When AlIrMn2 (#119) is calculated with r2SCAN meta-GGA, the largest local moment is 3.59 Bohr magnetons, the saturation magnetization is 0.01 T, the magnitude of the spin polarization at the Fermi level is 62 % and the energy advantage of parallel spin alignment over the best alternative arrangement is -125 meV per magnetic atom.
When MnTiO4 (I41md) is calculated with r2SCAN+U, the largest local moment is 2.56 Bohr magnetons, the saturation magnetization is 0.00 T and the energy advantage of parallel spin alignment over the best alternative arrangement is -6 meV per magnetic atom.
We ran r2SCAN+U on NiHfO3 (R3c) and found that its largest local moment is 1.68 Bohr magnetons, its saturation magnetization is 0.00 T and its energy advantage of parallel spin alignment over the best alternative arrangement is -15.8 meV per magnetic atom.
We ran r2SCAN meta-GGA on InCr2Si (#1) and found that its largest local moment is 2.24 Bohr magnetons, its saturation magnetization is 0.00 T and its magnitude of the spin polarization at the Fermi level is 5 %.
We ran r2SCAN meta-GGA on Ba2Ni2O5 (I41/amd) and found that its largest local moment is 0.53 Bohr magnetons, its saturation magnetization is 0.00 T and its energy advantage of parallel spin alignment over the best alternative arrangement is -46 meV per magnetic atom.
We ran r2SCAN meta-GGA on CoFeMn2 (#99) and found that its largest local moment is 3.46 Bohr magnetons, its saturation magnetization is 0.64 T and its magnitude of the spin polarization at the Fermi level is 33 %.
When Y2Sr3Si3 (#15) is calculated with r2SCAN meta-GGA (remark: the magnetic order is undecided), the largest local moment is 0.03 Bohr magnetons, the saturation magnetization is 0.00 T and the magnitude of the spin polarization at the Fermi level is 4 %.
When Co4Fe3Ti2Si3 (#164) is calculated with r2SCAN meta-GGA, the largest local moment is 2.96 Bohr magnetons, the saturation magnetization is 0.69 T, the magnitude of the spin polarization at the Fermi level is 100 % and the energy advantage of parallel spin alignment over the best alternative arrangement is 5 meV per magnetic atom.
We ran r2SCAN+U on lithium iron(III) diphosphate (#2) and found that its largest local moment is 3.50 Bohr magnetons, its saturation magnetization is 0.00 T and its energy advantage of parallel spin alignment over the best alternative arrangement is -3 meV per magnetic atom. Experimentally, LiFeP2O7 (P21) has an ordered moment of 4.6 μB (for Fe, at 1.5 K).
We ran r2SCAN meta-GGA on Fe5N (#15) and found that its largest local moment is 2.77 Bohr magnetons, its saturation magnetization is 2.45 T, its magnitude of the spin polarization at the Fermi level is 26 % and its energy advantage of parallel spin alignment over the best alternative arrangement is 198 meV per magnetic atom.
When Sc2Ni2O5 (#14) is calculated with r2SCAN+U, the largest local moment is 1.69 Bohr magnetons, the saturation magnetization is 0.00 T and the energy advantage of parallel spin alignment over the best alternative arrangement is -44 meV per magnetic atom.
When Al3VZr2 (#194) is calculated with r2SCAN meta-GGA, the largest local moment is 2.17 Bohr magnetons, the saturation magnetization is 0.22 T, the magnitude of the spin polarization at the Fermi level is 54 % and the energy advantage of parallel spin alignment over the best alternative arrangement is 185.2 meV per magnetic atom.
We ran r2SCAN meta-GGA on Cu3BiO6 (#65) and found that its largest local moment is 0.87 Bohr magnetons, its saturation magnetization is 0.42 T, its magnitude of the spin polarization at the Fermi level is 96 % and its energy advantage of parallel spin alignment over the best alternative arrangement is 14 meV per magnetic atom.
We ran r2SCAN meta-GGA on CoHfLaSi (#38) and found that its largest local moment is 1.30 Bohr magnetons, its saturation magnetization is 0.23 T, its magnitude of the spin polarization at the Fermi level is 64 % and its energy advantage of parallel spin alignment over the best alternative arrangement is 18 meV per magnetic atom.
When V5Fe10Ga4Ge (I4/m) is calculated with r2SCAN meta-GGA, the largest local moment is 2.14 Bohr magnetons, the saturation magnetization is 0.00 T and the magnitude of the spin polarization at the Fermi level is 0.00 %.
We ran r2SCAN meta-GGA on Sc3Co3Sn2Ge (P-62m) and found that its largest local moment is 1.62 Bohr magnetons, its saturation magnetization is 0.00 T, its magnitude of the spin polarization at the Fermi level is 0.00 % and its energy advantage of parallel spin alignment over the best alternative arrangement is -12.5 meV per magnetic atom.
When FeGeO4H (#9) is calculated with r2SCAN meta-GGA, the largest local moment is 3.77 Bohr magnetons, the saturation magnetization is 0.00 T and the energy advantage of parallel spin alignment over the best alternative arrangement is -134 meV per magnetic atom.
We ran r2SCAN meta-GGA on RuHfZnO6 (#102) (remark: the magnetic order is undecided) and found that its largest local moment is 1.06 Bohr magnetons, its saturation magnetization is 0.00 T, its magnitude of the spin polarization at the Fermi level is 0.00 % and its energy advantage of parallel spin alignment over the best alternative arrangement is -1 meV per magnetic atom.
When MoZrBa2O6 (#123) is calculated with HSE06 hybrid DFT, the largest local moment is 1.05 Bohr magnetons, the saturation magnetization is 0.00 T and the energy advantage of parallel spin alignment over the best alternative arrangement is -34 meV per magnetic atom.
We ran r2SCAN meta-GGA on CoMnPaSi2 (#129) and found that its largest local moment is 2.24 Bohr magnetons, its saturation magnetization is 0.46 T, its magnitude of the spin polarization at the Fermi level is 21 % and its energy advantage of parallel spin alignment over the best alternative arrangement is 78 meV per magnetic atom.
When NiGeWO6 (#102) is calculated with r2SCAN+U, the largest local moment is 1.69 Bohr magnetons, the saturation magnetization is 0.00 T and the energy advantage of parallel spin alignment over the best alternative arrangement is -5 meV per magnetic atom.
We ran r2SCAN meta-GGA on TiMn3C (P4/nmm) and found that its largest local moment is 3.46 Bohr magnetons, its saturation magnetization is 0.00 T and its magnitude of the spin polarization at the Fermi level is 0.00 %.
We ran r2SCAN+U+rVV10 on SnCo2NiO6 (#148) and found that its largest local moment is 1.64 Bohr magnetons, its saturation magnetization is 0.00 T and its energy advantage of parallel spin alignment over the best alternative arrangement is -32 meV per magnetic atom.
We ran r2SCAN+U on CuCeCl6 (#13) and found that its largest local moment is 0.53 Bohr magnetons, its saturation magnetization is 0.00 T and its energy advantage of parallel spin alignment over the best alternative arrangement is -28.6 meV per magnetic atom.